Calculated properties

PET-OMat-S (machine-learned potential) gives Ta₂NbN₃ (P6̄2c) (remark: without LO-TO splitting) a top zone-centre optical mode of 664 1/cm.
r2SCAN gives LuZrPd₂Sb₂ (P3̄m1) (remark: without LO-TO splitting) a top zone-centre optical mode of 184 1/cm.
r2SCAN gives MgGa₂Te₃Se (P1) (remark: without LO-TO splitting) a top zone-centre optical mode of 269 1/cm.
LDA predicts that Ca2PBr (R-3m) (remark: without LO-TO splitting) has a top zone-centre optical mode of 274 1/cm.
PBEsol predicts that Be₂CdZn₃Te₆ (P3m1) (+1.5% shear, axes [11̄00] and [112̄0]) (remark: without LO-TO splitting) has a top zone-centre optical mode of 482 1/cm.
PET-OMat-S (machine-learned potential) predicts that RuBiSe (P2₁/c) (remark: without LO-TO splitting) has a top zone-centre optical mode of 266 1/cm.
In the lab, CaCuO2 (infinite-layer, P4/mmm) shows a highest zone-centre phonon of 573 cm⁻¹ (film, 300 K, infrared reflectivity). LDA predicts that CaCuO2 (P4/mmm) (remark: without LO-TO splitting) has a top zone-centre optical mode of 632 1/cm.
PBEsol predicts that Sr2ZrNbO6 (Pm) (on the lattice of Sr2ZrTiO6) (remark: without LO-TO splitting) has a top zone-centre optical mode of 758 1/cm.
PBEsol gives La₃PS₂ (Immm) (lattice parameters set to Y₃PS₂ values) (remark: without LO-TO splitting) a top zone-centre optical mode of 346 1/cm.
r2SCAN gives Cu₂InGaS₄ (I4̄) (+0.75% strain applied along the [110] axis) (remark: without LO-TO splitting) a top zone-centre optical mode of 340 1/cm.
MACE-MPA-0 (machine-learned potential) gives Ca3LaAl8 (P3m1) (remark: without LO-TO splitting) a top zone-centre optical mode of 290 1/cm.
r2SCAN predicts that Zn₄SSeTe₂ (Cm) (+3% strain applied along the [010] axis) (remark: without LO-TO splitting) has a top zone-centre optical mode of 295 1/cm.